DFT results

When Li2BaI4 (space group C2/m, No. 12) is calculated with DFT-HSE06 (remark: without LO-TO splitting), the highest phonon wavenumber at q = 0 (without LO–TO splitting) is 299 cm-1.

When NaMgBN2 (space group I-4m2, No. 119) is calculated with DFT-PBEsol, the directionally averaged hole effective mass (harmonic mean) is 1.424 mₑ, the Voigt–Reuss–Hill shear modulus is 14.53 GPa, the E_VRH is 40.80 GPa, the elastic stiffness coefficient c11 is 83.21 GPa and the elastic stiffness coefficient c12 is 72.97 GPa.

When ordered Cd0.6Zn0.4S0.6Se0.4 (space group R3m, No. 160) is calculated with HISS, the calculated VBM–CBM gap is 2.59 eV.

When CuAsTe (space group P-3m1) is calculated with PET-OMat-S (machine-learned potential), the elastic stiffness coefficient c44 is 19.46 GPa, the polycrystalline Poisson's ratio ν (Hill average) is 0.380, the longitudinal sound speed in the polycrystalline material is 3.636 km/s, the transverse elastic wave velocity in the polycrystal is 1.601 km/s and the θD from the mean sound velocity is 182.7 K.

We ran DFT-HSE06 on ordered FrBa0.5Sr0.5F3 (space group Fm-3m, No. 225) and found that its calculated VBM–CBM gap is 7.44 eV.

We ran DFT-HSE06 on monoclinic gallium oxide (+2% (001) biaxial strain, out-of-plane dimension fixed) and found that its calculated lowest direct bandgap is 3.828 eV. Experimentally, unstrained Ga2O3 (β, C2/m) has a smallest direct gap of 4.9 eV (ARPES).

We ran SCAN on BaCa2P2 (space group P-3m1, No. 164) (uniaxial strain ε = +3% along [11-20]) and found that its energy difference ΔE with respect to the unstrained lattice is 5.181 meV/atom and its σ_uniaxial (tensile > 0) is 1.661 GPa.

When V2NiSi (space group P4/mmm, No. 123) is calculated with rev-vdW-DF2 (remark: doubtful: it includes the strain energy of another functional's geometry), the E_form is -0.42 eV/atom.

When BaAuAl2Ge (space group I4mm, No. 107) is calculated with DFT-r2SCAN, the a is 4.443 Å, the cell parameter along the c axis is 11.38 Å, the theoretical density is 6.814 g/cc and the average nearest-neighbour interatomic distance is 2.758 Å.

When Pb3ZnSe2Te2 (space group Amm2, No. 38) is calculated with DFT-r2SCAN (remark: without LO-TO splitting), the highest phonon wavenumber at q = 0 (without LO–TO splitting) is 160 cm-1.

When Ag2CuAsTe4 (space group I-4, No. 82) (biaxially strained by -1% in the (110) plane) is calculated with DFT-r2SCAN, the wavenumber of the lowest-lying optical phonon at the Brillouin zone centre (negative if imaginary) is 20.10 cm-1.

When AgRbBi2S4 (space group C2, No. 5) is calculated with DFT-r2SCAN, the directionally averaged hole effective mass (harmonic mean) is 0.770 mₑ.

When PbLaNaSeTe2 (space group Cmcm) is calculated with DFT-PBEsol, the CBM effective mass is 0.36 mₑ.

We ran DFT-r2SCAN on Sr2RuGaN (space group P4/mmm, No. 123) and found that its V/N is 22.0 Å³ per atom.

We ran DFT-HSE06 on infinite-layer SrCuO2 (space group P4/mmm, No. 123) (+1.6% (001) biaxial strain, out-of-plane dimension fixed) (remark: without LO-TO splitting) and found that its highest phonon wavenumber at q = 0 (without LO–TO splitting) is 456 cm-1. When unstrained SrCuO2 (Cmcm) is measured, the highest zone-centre phonon is 580 cm⁻¹ (single crystal, polarized far-infrared reflectivity fit).

When TiPdSn (space group P63/mmc, No. 194) is calculated with optB88-vdW, the V/N is 17.7 Å³ per atom.